Task: estimate the DFT (r2SCAN) result for ordered Ga₀.₇₅Al₀.₂₅N (P6₃mc, #186).
Answer: shear modulus 118 GPa and Young's modulus 296 GPa

Q: What does DFT (r2SCAN) give for RaSiO3 (Pnma)?
A: The net moment is 0.00 μB per atom.

Task: estimate the DFT (r2SCAN) result for MgZrH₄ (R-3m, #166).
Answer: energy of formation -0.44 eV per atom

Experimentally, LaCrO3 (Pnma) has an ordered moment of 2.49 μB (powder, for Cr, neutron diffraction).
Task: estimate the r2SCAN+U result for rhombohedral LaCrO₃.
Answer: largest atomic moment 2.37 μB, magnetisation 0.00 T and lead of parallel spins over the best other order -68 meV per magnetic atom